Calculated properties

Co3NiSi8 (Cmmm) (+4.5% uniaxial strain along [100]) was studied in PBE, where its maximum first-shell bond length around cobalt equals 2.366 Å and its average transverse strain equals -1.175 %.

TiV (Pm-3m) was studied in MS2 (remark: doubtful), where its calculated band gap equals 0.00 eV.

hafnium tin sulfide (HfSnS$_4$) (#164) (at 1 GPa) was studied in LDA+SOC, where its effective mass of electrons equals 0.41 m₀.

Within PBE, a sheet of Ga$_2$Cu$_2$SSe$_3$ is found to have an average nearest-neighbor distance ⟨d$_{NN}$⟩ of 2.377 Å, an out-of-plane distance between the outermost atoms of 3.489 Å, a unit cell dimension a of 3.759 Å, a b of 6.998 Å and an average distance from the Cu site to its 4 nearest neighbors of 2.403 Å.

lead chromium oxide (Pb$_3$Cr$_2$O$_6$) (#167) was studied in PBE+U, where its maximum spin magnetic moment on a single atom equals 2.920 μB.

HgZn3S2Se2 (Cm) was studied in vdW-DF, where its calculated band gap equals 0.73 eV.

A sheet of MoReS4 (+0.8% biaxial strain in its plane) was studied in PBE (remark: without LO-TO splitting), where its top zone-centre optical mode equals 409 1/cm.

Ca2SnTeO6 (C2/m) (+1% biaxial strain in the (001) plane) was studied in PBE, where its unit cell dimension a equals 10.08 Å, its b equals 5.900 Å, its unit-cell parameter c equals 5.738 Å, its D$_{calc}$ equals 5.031 g/cc, its average nearest-neighbor distance ⟨d$_{NN}$⟩ equals 2.162 Å and its shortest Sn–X distance (X in the first shell) equals 2.103 Å.

HfTiSO (P3m1) was studied in SevenNet-0 (machine-learned potential), where its formation energy equals -1.73 eV atom⁻¹.

BiSc2F9 (Cmmm) was studied in HSE03, where its calculated band gap equals 6.05 eV.

lithium silver niobium oxide (Li$_2$AgNbO$_4$) (#187) (at 12 GPa) was studied in AM05, where its electronic DOS in a window of about ±0.2 eV centered on the Fermi energy equals 0.183 states/eV per atom.

Within PET-MAD-S 1.6 (machine-learned potential), yttrium scandium phosphide (Y$_3$ScP$_4$) (#221) is found to have an aggregate compressional wave velocity V$_P$ of 6.332 km/s, an isotropic aggregate V$_S$ of 3.860 km/s and a Debye temperature from elastic wave velocities of 452.6 K.

RuFeNiAl intermetallic (#216) was studied in PBE, where its electronic DOS in a window of about ±0.2 eV centered on the Fermi energy equals 0.807 states/eV per atom, its average Fermi velocity equals 2.372 10⁵ m/s, its spin polarisation of the electronic states near the Fermi level equals -63.98 % and its maximum spin magnetic moment on a single atom equals 2.921 μB.

Within PET-OMAD-S (machine-learned potential), AlCuAsBr (#24) ((001) in-plane biaxial strain of -1.6%) is found to have an atomic volume of 22.8 Å3/atom.

TiTaMo$_4$ intermetallic (#38) was studied in PBEsol, where its electronic DOS in a window of about ±0.2 eV centered on the Fermi energy equals 0.650 states/eV per atom.

wurtzite ZnSe (P63mc) (started as wurtzite) was studied in PBEsol, where its unit cell dimension a equals 3.980 Å, its unit-cell parameter c equals 6.540 Å, its D$_{calc}$ equals 5.345 g/cc, its average nearest-neighbor distance ⟨d$_{NN}$⟩ equals 2.441 Å and its shortest Zn–X distance (X any atom) equals 2.441 Å. As measured, ZnSe (P63mc) has a = 4.003, c = 6.54 Å (single crystal) and a density of 5.28 g/cm³ (wurtzite).